We ran PET-OMat-S (machine-learned potential) on YCoH6 [R-3m] and found that its mean atomic volume is 7 Å³ per atom.
When zinc-blende ZnTe (+1.2% uniaxial strain along [110]) is calculated with Stillinger-Weber (force field), the mean atomic volume is 29 Å³ per atom. Measurements on unstrained ZnTe (F-43m) find a volume of 28.08 Å³/atom (diffraction).
When cubic MgGa3 [Pm-3m] is calculated with SCAN, the mean atomic volume is 17 Å³ per atom.
When monoclinic Sr2YAgTe4 [P2/m] is calculated with r²SCAN+SOC, the mean atomic volume is 33 Å³ per atom.